Computed values

| Crystal | Symmetry | Case | Method | Remark | Result | experimental value |
|---|---|---|---|---|---|---|
| cubic dicalcium stannide | Fm-3m | - | HSE | - | volume per atom 36 Å³/atom | - |
| In<sub>3</sub>BN<sub>2</sub>P<sub>2</sub> | P-4m2 | +1.5% biaxial strain in the (001) plane | TM | - | volume per atom 17 Å³/atom | - |
| TaVS5 | P-1 | - | GGA-PBEsol | without LO-TO splitting | highest-frequency Γ mode without LO–TO splitting 443 cm⁻¹ | - |
| InGa<sub>2</sub>AlP<sub>4</sub> | P-4m2 | -0.5% biaxial strain in the (001) plane | GGA-PBEsol | - | E<sub>strained</sub> − E<sub>unstrained</sub> 0.484 meV per atom; average in-plane stress (tensile positive) -0.615 GPa | - |
| BeCd3S2Se2 | R3m | +1% biaxial strain in the (10-10) plane, other dimensions held | r²SCAN | - | minimum optical phonon frequency ω<sub>min</sub> at the Γ point (imaginary modes negative) 30.75 cm⁻¹ | - |
| Ge2W | I4/mmm | - | rev-vdW-DF2 | - | density of electronic states g(E) within roughly 0.2 eV on either side of the Fermi level 0.318 states/eV per atom; mean magnitude of the group velocity on the Fermi surface 4.643 10⁵ m/s | - |
| LuYTl2Te3S | Pm | - | r²SCAN | - | minimum optical phonon frequency ω<sub>min</sub> at the Γ point (imaginary modes negative) 24.84 cm⁻¹; ε<sub>∞</sub> (isotropic average) 8.307; directionally averaged long-wavelength refractive index 2.882 | - |
| orthorhombic AgCNS | - | -3% biaxial strain in the (001) plane | MACE-MPA-0+D3(BJ) (machine-learned potential) | - | E<sub>strained</sub> − E<sub>unstrained</sub> 2.926 meV per atom; average in-plane stress (tensile positive) -0.733 GPa | - |
| β-tungsten | - | +1.2% biaxial strain in the (110) plane | GGA-PBEsol | - | volume per atom 16 Å³/atom | unstrained W (Pm-3n): volume 16.42 Å³/atom (diffraction) |
| VTa<sub>4</sub>NbC<sub>6</sub> | P3m1 | - | r²SCAN | - | density of electronic states g(E) within roughly 0.4 eV on either side of the Fermi level 0.352 states/eV per atom | - |
| ordered K<sub>0.75</sub>Rb<sub>0.25</sub>Cl | Cmmm | - | r²SCAN | - | volume per atom 32 Å³/atom | - |
| Cs<sub>3</sub>Au<sub>2</sub>Br | Immm | at 4 GPa | PET-OMat-S (machine-learned potential) | doubtful: it relaxed to a cell whose proportions differ from the given one's by over 8% | volume per atom 39 Å³/atom | - |
| HgIn<sub>4</sub>As<sub>4</sub>Se | R3m | on the lattice of HgIn4As4S | HSE | - | computed min. direct gap 0.387 eV | - |
| La2CuZnSi2 | Amm2 | - | GGA-PBEsol | - | density of electronic states g(E) within roughly 0.4 eV on either side of the Fermi level 0.682 states/eV per atom | - |
| YHBrI | P6<sub>3</sub>mc | - | evGW@r2SCAN | - | computed bandgap energy 5.5 eV | - |
| CdHg<sub>2</sub>ZnTe<sub>4</sub> | Pm | - | HSE | - | computed bandgap energy 0.8 eV | - |
| Ga5AlN6 | C222 | - | r²SCAN | - | minimum optical phonon frequency ω<sub>min</sub> at the Γ point (imaginary modes negative) 177.3 cm⁻¹; average κ<sub>L</sub> at 300 K 113.8 W/m-K; Tr(κ<sub>L</sub>)/3 at 300 K with zero isotopic mass variance 124.7 W/m-K | - |
| BaPdSb<sub>2</sub> | Cmcm | - | GGA-PBEsol | doubtful | density of electronic states g(E) within roughly 0.2 eV on either side of the Fermi level 0.308 states/eV per atom | - |
| Os<sub>2</sub>S<sub>5</sub> | C2/m | - | MACE-MPA-0 (machine-learned potential) | - | ΔH<sub>f</sub> 0.0 eV atom⁻¹ | - |
| CoNiCu4 | P4/mmm | - | MACE-MPA-0 (machine-learned potential) | without LO-TO splitting | highest-frequency Γ mode without LO–TO splitting 247 cm⁻¹ | - |
| Au<sub>2</sub>AgZn | P4/mmm | at 6 GPa | GGA-PBEsol | - | volume per atom 16 Å³/atom | - |
| niobium iron antimonide half-Heusler | - | - | r²SCAN | - | volume per atom 17 Å³/atom | - |
| Ta<sub>2</sub>In | I4/mmm | on the lattice of V2In | HSE | without LO-TO splitting | highest-frequency Γ mode without LO–TO splitting 234 cm⁻¹ | - |
| As2Se3 | P-3m1 | at 2 GPa | r2SCAN+rVV10 | - | computed bandgap energy 0.5 eV | As2Se3 (amorphous) at ambient pressure: optical gap 1.75 eV (approximate) |